Calculated properties

the Hubbard-I limit (on PBEsol, with multiplets scaled to measurement) gives EuHfF<sub>7</sub> (P2<sub>1</sub>) a valence-band-to-4f charge-transfer energy of 5.12 eV and a valency of the lanthanide ion within Hubbard-I of 3.
the Hubbard-I limit (on PBEsol, with multiplets scaled to measurement) gives CsEu2F7 (Cmmm) a valence-band-to-4f charge-transfer energy of 5.03 eV and a valency of the lanthanide ion within Hubbard-I of 3.